Computed values

When MgCdO2 (P-4m2) is calculated with SCAN, the V/N is 14 Å³/atom. We ran DFT (LDA) on InGaSSe (R3m) and found that its V/N is 24 Å³/atom. We ran DFT-PBEsol on Mg2CdZnO4 (P3m1) and found that its V/N is 13 Å³/atom. When Li4Zn4As3P (P-43m) is calculated with DFT-PBE, the V/N is 17 Å³/atom. When HfZrO4 (Pc) is calculated with MACE-MPA-0 (machine-learned potential), the V/N is 12 Å³/atom. When PrZn3Si2 (P6/mmm) is calculated with DFT-PBEsol, the V/N is 17 Å³/atom. When Rb4HCl3 (P4/mmm) is calculated with DFT-PBEsol, the V/N is 33 Å³/atom. We ran MACE-MPA-0 (machine-learned potential) on Hf2ZrSnO8 (P1) and found that its V/N is 12 Å³/atom. We ran PET-OMAD-S (machine-learned potential) on TaNbN2 (Imm2) and found that its V/N is 11 Å³/atom. When ZrTiN2Cl2 (Pmm2) is calculated with PET-MAD-S 1.6+D3(BJ) (machine-learned potential), the V/N is 18 Å³/atom. As measured, K4HgAs2 (R-3m) has a volume of 37.93 Å³/atom (diffraction). We ran DFT-r2SCAN on K4HgAs2 (R-3m) and found that its V/N is 38 Å³/atom. We ran DFT-PBE on beta-Ge3N4 (P63/m) and found that its V/N is 13 Å³/atom. When rock-salt SrTe (Fm-3m) is calculated with PET-OMat-S (machine-learned potential), the V/N is 38 Å³/atom. We ran DFT (LDA) on Ga4Al2P3As3 (Cm) and found that its V/N is 21 Å³/atom. When InN (P63mc) is measured, the volume is 15.39 Å³/atom (diffraction). We ran GFN1-xTB (tight binding) on zinc-blende InN and found that its V/N is 17 Å³/atom. Measurements on La2Ti2O7 (P21) find a volume of 12.65 Å³/atom (diffraction). We ran DFT-r2SCAN on pyrochlore La2Ti2O7 (Fd-3m) and found that its V/N is 13 Å³/atom. When CsB3H3 (Fm-3m) is measured, the volume is 15.62 Å³/atom (diffraction). When CsB3H3 (Fm-3m) is calculated with DFT-PBEsol, the V/N is 15 Å³/atom. We ran DFT-PBEsol on InGaZnO4 (R3m) and found that its V/N is 12 Å³/atom. We ran PET-OMat-S+D3(BJ) (machine-learned potential) on HfZrCl8 (P2) and found that its V/N is 28 Å³/atom. As measured, SnTe (Fm-3m) has a volume of 31.11 Å³/atom (diffraction). When rock-salt SnTe is calculated with DFT-PBE, the V/N is 33 Å³/atom. When Sn3Si5 (P-43m) is calculated with DFT-PBEsol, the V/N is 25 Å³/atom. When CsO3Cl (R3m) is measured, the volume is 19.67 Å³/atom (298 K, diffraction). We ran PBE+D3 on CsO3Cl (R3m) and found that its V/N is 20 Å³/atom. When GaBAs2 (R3m) is calculated with DFT-PBE, the V/N is 19 Å³/atom. We ran PET-OMat-S (machine-learned potential) on Pt6ZnAl (P4/mmm) and found that its V/N is 15 Å³/atom. Experiment gives CuI (F-43m) a volume of 29.08 Å³/atom (diffraction). When CuI (P3m1) is calculated with PBE+D3(BJ), the V/N is 26 Å³/atom. We ran SevenNet-l3i5 (machine-learned potential) on LiAgF4 (P21/c) and found that its V/N is 14 Å³/atom. When Cs2PbGeCl6 (Fm-3m) is calculated with DFT-PBE, the V/N is 34 Å³/atom. When Zr2GeSiO8 (Imm2) is calculated with DFT-PBEsol, the V/N is 11 Å³/atom. When Mn3Sn (P63/mmc) is calculated with MACE-MPA-0 (machine-learned potential), the V/N is 14 Å³/atom. When Pb4S3Se (R-3m) is calculated with DFT-PBE, the V/N is 28 Å³/atom. When Bi2SSe2 (R-3m) is calculated with PBE+D3(BJ), the V/N is 27 Å³/atom. We ran DFT-PBE on Ge3Si5 (Cm) and found that its V/N is 23 Å³/atom.